Computed values

We ran PBE+D3(BJ) on Fe2Ta4S5Se5 in Cm (spins ferromagnetic) and found that its density of states within about 0.4 eV of the Fermi level is 0.376 states/eV per atom, its spin polarisation near the Fermi level is -2.91 % and its largest spin moment on one atom is 0.967 μB. We ran PBE on Sn5S4Se in Immm (-2% biaxial strain in the (001) plane) and found that its lattice constant a is 4.080 Å, its lattice constant b is 5.780 Å, its lattice constant c is 21.12 Å, its density is 5.339 g/cm³, its mean distance to the nearest neighbour is 2.891 Å and its shortest distance from Se to its first shell of neighbours is 2.890 Å. When NbPBr in P3m1 is calculated with LDA (remark: doubtful: it includes the strain energy of another functional's geometry), the formation energy is -0.63 eV/atom. When Ag3Hg in Pm-3m (with the lattice vectors of HgTi3) is calculated with PET-OMAD-S (machine-learned potential), the longitudinal speed of sound in a polycrystal is 3.703 km/s, the transverse speed of sound in a polycrystal is 1.752 km/s and the elastic Debye temperature is 228.6 K. We ran PET-OMat-S (machine-learned potential) on iron difluoride in P42/mnm and found that its shear modulus (Hill average) is 33.15 GPa, its Young's modulus (Hill average) is 88.90 GPa, its Poisson's ratio (Hill average) is 0.341, its longitudinal speed of sound in a polycrystal is 5.815 km/s, its transverse speed of sound in a polycrystal is 2.858 km/s and its elastic Debye temperature is 408.5 K. Measurements on it find a Debye temperature of 298 K. We ran r²SCAN on rock-salt KCl in Fm-3m (remark: without LO-TO splitting) and found that its highest zone-center phonon is 147 cm-1. Measurements on KCl (Fm-3m) find a highest zone-centre phonon of 145.4 cm⁻¹. When Ti3YLa2O9 in P-3m1 is calculated with PET-OMat-S (machine-learned potential), the volume is 12.2 Å³/atom. We ran RPBE on AlScN2 in Cm and found that its hole mass (harmonic mean over directions) is 0.452 m_e. We ran HSE06@PBE on HfAl6SrO12 in C2 ((001) in-plane biaxial strain of -0.75%) and found that its calculated smallest direct gap is 5.284 eV. When Al3Ga2NP4 in Cm ((100) in-plane biaxial strain of -1.5%) is calculated with PBEsol, the electron effective mass is 0.48 m_e. When Ti8N5 in P-4m2 (+1.5% biaxial strain in the (100) plane) is calculated with PBEsol, the volume is 11.5 Å³/atom. We ran r²SCAN+D3(BJ) on WMoSe2Te2 in P-6m2 (+1% biaxial strain in the (0001) plane, other dimensions held) and found that its calculated band gap is 0.28 eV. When MoWNb2S8 in P-6m2 is calculated with rev-vdW-DF2, the lattice constant a is 3.244 Å, the lattice constant c is 24.42 Å, the density is 5.388 g/cm³, the mean distance to the nearest neighbour is 2.444 Å, the shortest distance from Mo to its first shell of neighbours is 2.426 Å and the longest distance from Mo to its first shell of neighbours is 2.426 Å. When δ-tungsten mononitride in P-6m2 ((0001) in-plane biaxial strain of +3%) is calculated with PBEsol, the strain normal to the (0001) plane is -2.123 %. We ran PET-OMat-S (machine-learned potential) on CdBeSi2P4 in I-4 and found that its shear modulus (Hill average) is 50.09 GPa, its Young's modulus (Hill average) is 124.9 GPa, its elastic constant C11 is 130.7 GPa, its elastic constant C12 is 57.11 GPa, its elastic constant C13 is 59.88 GPa and its elastic constant C33 is 126.0 GPa. When Sn2PbMgO6 in R3 is calculated with MACE-MPA-0 (machine-learned potential), the elastic constant C44 is 33.66 GPa, the Poisson's ratio (Hill average) is 0.312, the longitudinal speed of sound in a polycrystal is 4.926 km/s, the transverse speed of sound in a polycrystal is 2.574 km/s and the elastic Debye temperature is 361.3 K. We ran PET-OMAD-S (machine-learned potential) on GaIn3As4 in R3m (+3.6% uniaxial strain parallel to [0001]) and found that its energy relative to the unstrained cell is 9.685 meV/atom and its uniaxial stress, positive in tension is 3.196 GPa. When a 2D slab of SnMg2Br6 (isotropic in-plane strain of +1.5%) is calculated with HSE06@PBE, the ionization potential is 7.04 eV. We ran PBEsol on α-gallium sesquioxide and found that its static dielectric constant is 15.0. Experiment gives Ga2O3 (alpha, corundum, R-3c) a static permittivity of 12.14 (film, in the basal plane, 300 K, infrared ellipsometry with LST relation). When HfSiC2 in P63mc (-3% uniaxial strain parallel to [11-20]) is calculated with PBEsol, the lattice constant a is 3.331 Å, the lattice constant c is 10.84 Å, the density is 7.486 g/cm³, the mean distance to the nearest neighbour is 1.936 Å, the shortest distance from Si to its first shell of neighbours is 1.857 Å and the longest distance from Si to its first shell of neighbours is 2.006 Å. When Mo2Hf2CN in Cmmm ((010) in-plane biaxial strain of +3%) is calculated with PBEsol, the lattice constant a is 7.182 Å, the lattice constant b is 7.416 Å, the lattice constant c is 3.205 Å, the density is 11.19 g/cm³, the mean distance to the nearest neighbour is 2.168 Å and the shortest distance from Mo to its first shell of neighbours is 2.150 Å. We ran PBE on Ga7Te10 in R32 ((0001) in-plane biaxial strain of -2%) and found that its strain normal to the (0001) plane is 0.741 %. When rubidium tin tribromide in Pm-3m ((111) plane strained biaxially by +1%, remaining dimensions unchanged) is calculated with PBE0, the calculated smallest direct gap is 2.203 eV. We ran PET-OMat-S (machine-learned potential) on Sn6Mn6Mg in P6/mmm and found that its volume is 17.7 Å³/atom.